Ag5CuAu2 (Pmm2); MACE-MPA-0 (machine-learned potential); transverse speed of sound in a polycrystal: 1.482 km/s; elastic Debye temperature: 192.3 K
tetragonal ScRhPt2 (P4/mmm, No. 123), neutral Pt-on-Sc antisite, supercell of 32 atoms; r2SCAN; mean outward shift of the defect site's first shell of neighbours: -0.022 Å; largest shift of a host atom: 0.038 Å
Ba2CaS3 (Immm), (100) surface, 8.6 Å film; SCAN; ionization energy: 4.21 eV
Fr2NaAlCl6 (Fm-3m), (110) surface, 7.3 Å film; sX-LDA; ionization energy: 7.44 eV
ordered Sn0.8Ge0.2SSe, neutral Se-on-S antisite (site 4 of 5) in a sheet, supercell of 30 atoms; r2SCAN; height between the outermost atoms: 3.372 Å; mean outward shift of the defect site's first shell of neighbours: 0.000 Å; largest shift of a host atom: 0.039 Å
Mg2Al2S2Se3, neutral Se vacancy (3-fold site) in a sheet, supercell of 36 atoms; GAM; ionization energy: 4.59 eV
tetragonal ordered Mg0.5Hg0.25Zn0.25S(100) (I-42m, No. 121), 14.2 Å thick; r2SCAN; surface energy: 1.03 J/m²
tetragonal Pt2Cu (I4/mmm, No. 139); SCAN+rVV10; density of states within about 0.2 eV of the Fermi level: 1.165 states/eV per atom; mean Fermi velocity: 3.729 10⁵ m/s
tetragonal Pd3Al (P4/mbm, No. 127), Au incorporated on the Pd sublattice (site 1 of 3), 1-in-24 replacement; HSE06 (remark: doubtful: it includes the strain energy of another functional's geometry); substitution energy: 0.23 eV
triclinic K4Y2Sb2Se7I (P1, No. 1), intermediate pair; r2SCAN; shortest distance between the two I atoms: 4.734 Å
Fe3Ge (Pm-3m); optPBE-vdW; density of states within about 0.4 eV of the Fermi level: 0.943 states/eV per atom; spin polarisation near the Fermi level: -48.12 %; largest spin moment on one atom: 2.177 μB; vs experiment: ordered moment 2.2 μB (for Fe, magnetization and Mossbauer spectroscopy)
tetragonal CaYS2(110) (P4/mmm, No. 123), 8.3 Å thick; r2SCAN (remark: doubtful); work function: 1.97 eV
AgCu3Al3 (R3m), (11-20) surface, 4.1 Å film; HSE06 (remark: doubtful: the cells may differ in a second way, such as a distortion that only some of them made, so their differences needn't come from the stated change); density of states within about 0.2 eV of the Fermi level: 0.272 states/eV per atom
CoTi2S4 (C2/m), (001) surface, 5.1 Å film; HISS; work function: 5.36 eV
Y2Ni3ZnGe4 (P-4m2), Al substituting for Zn, 1 in 4; HSE06; density of states within about 0.4 eV of the Fermi level: 0.293 states/eV per atom
trigonal FeZn2Al6 (P31m, No. 157), Mg incorporated on the Zn sublattice, 1-in-12 replacement; r2SCAN; density of states within about 0.4 eV of the Fermi level: 0.392 states/eV per atom
monoclinic cesium tetrafluoroantimonate(III) (CsSbF4) (C2, No. 5); LDA (remark: doubtful: it relaxed to a cell whose proportions differ from the given one's by over 8%); electron effective mass: 1.64 electron masses
La6GaSn2 (P-62m); HSE06; density of states within about 0.2 eV of the Fermi level: 0.835 states/eV per atom
chalcopyrite zinc silicon arsenide (I-42d, No. 122); PBEsol; bulk modulus: 75 GPa
tetragonal Ti2MnIr2CuGa2 (P-4m2, No. 115), Zn incorporated on the Ga sublattice, 1-in-8 replacement; r2SCAN; lattice constant a: 4.225 Å; lattice constant c: 6.096 Å; mean distance from the doped site to its 8 nearest neighbours: 2.610 Å; change in volume per atom: -0.089 %
trigonal lanthanum lutetium oxide (LaLuO3) (P3m1, No. 156), (11-20) surface, 7.5 Å thick; r2SCAN; ionization energy: 4.29 eV
tetragonal Ag2ZnGeTe4 (I-42m, No. 121), Br incorporated on the Te sublattice, 1-in-16 replacement; r2SCAN; density of states within about 0.4 eV of the Fermi level: 0.275 states/eV per atom
MgCd4O5 (I-4); PBEsol; calculated smallest direct gap: 0.220 eV
orthorhombic TaPt(110) (Cmcm, No. 63), 10.8 Å thick; r2SCAN; mean distance to the nearest neighbour: 2.653 Å; distance between the film's outermost nuclei: 9.635 Å; shortest distance between two atoms: 2.614 Å
tetragonal WPt3Cu2(110) (P4/mmm, No. 123), 3.9 Å thick; PBEsol; surface energy: 2.42 J/m²
hexagonal lithium niobite (LiNbO2) (P6_3/mmc, No. 194), Re incorporated on the Li sublattice, 1-in-8 replacement; r2SCAN-L; substitution energy: 8.96 eV
SrTa2O6 (C2/m); OFR2; volume: 14.6 Å³ per atom; vs experiment: SrTa2O6 (Pnma): volume 13.12 Å³/atom (diffraction)
Sn2Si3 (Cm); HSE03 (remark: doubtful: the average over energy may be far from the value at the Fermi level itself, and can even change the other way); density of states within about 0.4 eV of the Fermi level: 0.042 states/eV per atom
monoclinic Pd2AuCu2(001) (C2/m, No. 12), 4.3 Å thick; r2SCAN+SOC; work function: 4.65 eV
trigonal PtCuAl(11-20) (P-3m1, No. 164), 4.2 Å thick; r2SCAN; calculated band gap: 0.00 eV
trigonal ZrTi2N3 (P-3m1, No. 164), neutral Zr vacancy, relative to the pure elements, supercell of 48 atoms; PBEsol; formation energy: 3.17 eV
tetragonal Sr2Ca2Bi2S(100) (I4/mmm, No. 139), 10.3 Å thick; r2SCAN+SOC (remark: doubtful: it includes the strain energy of another functional's geometry); surface energy: 0.55 J/m²